DFT results

HfSbSiSe6 (No. 12); HSE06+D3; calculated band gap: 0.79 eV
NbVCo (Imma); r²SCAN; calculated band gap: 0.00 eV
LiBiS2 (lithium bismuth sulfide) (No. 166); HSE06 with spin-orbit coupling; calculated band gap: 1.23 eV
MnGeN2 (Pna21); HSE; calculated band gap: 2.81 eV [measured: band gap 2.5 eV (powder, diffuse reflectance)]
InNbO3 (Pca21), no spin; r²SCAN; calculated band gap: 1.00 eV
LiCuIn2Te4 (lithium copper indium telluride) (No. 82); DD-r2SCANH with spin-orbit coupling; calculated band gap: 1.45 eV
LaY2GaO6 (lanthanum yttrium gallium oxide) (No. 36); r²SCAN; calculated band gap: 4.46 eV
Be3WMo2N6 (beryllium tungsten molybdenum nitride) (No. 8); HSE; calculated band gap: 1.90 eV
BaTcSiO5 (No. 58); HSE; calculated band gap: 2.98 eV
Zn3AlSb3 (C2); r2SCAN+rVV10; calculated band gap: 0.09 eV
Al2SeF4 (No. 63); r2SCAN+rVV10; calculated band gap: 3.17 eV
SrNi5Si2P (Cmcm); r²SCAN; calculated band gap: 0.00 eV